Simulation summary

compound & space group & theory & remark & ΔE$_{f}$ [eV/atom] & measured \\
\hline
In$_{3}$Al$_{2}$N$_{3}$P$_{2}$ & R3m & DFT-PBEsol & - & -0.3 & - \\
TiSTe & P6$_{3}$mc & r2SCAN+rVV10 & - & -1.2 & - \\
Pt$_{2}$In$_{2}$B & Immm & hybrid DFT (HSE06) & - & -0.3 & - \\
KHCl$_{2}$ & R$\bar{3}$m & BEEF-vdW & - & -1.3 & - \\
Ga$_{7}$N$_{3}$As$_{4}$ & R3 & DFT (LDA) & doubtful: it includes the strain energy of another functional's geometry & -0.4 & - \\
VTa$_{3}$CN$_{3}$ & P3m1 & DFT (r2SCAN) & - & -1.1 & - \\
MgZrRu4 & F-43m & AM05 & - & -0.1 & - \\
Ti2Ga & P63/mmc & hybrid DFT (HSE06) & doubtful: it includes the strain energy of another functional's geometry & -0.4 & formation enthalpy = -117 kJ/mol (powder, 298 K, direct synthesis calorimetry) \\
YInSc$_{2}$Al$_{2}$N$_{6}$ & Cm & MACE-MPA-0 (machine-learned potential) & - & -1.2 & - \\
Sc$_{2}$Se & P4/nmm & DFT (LDA) & doubtful: it includes the strain energy of another functional's geometry & -1.1 & - \\
AlGa3O4F4 & P-6m2 & vdW-DF2 & - & -2.6 & - \\
PtAu$_{2}$Zn & P4/mmm & AM05 & - & -0.2 & - \\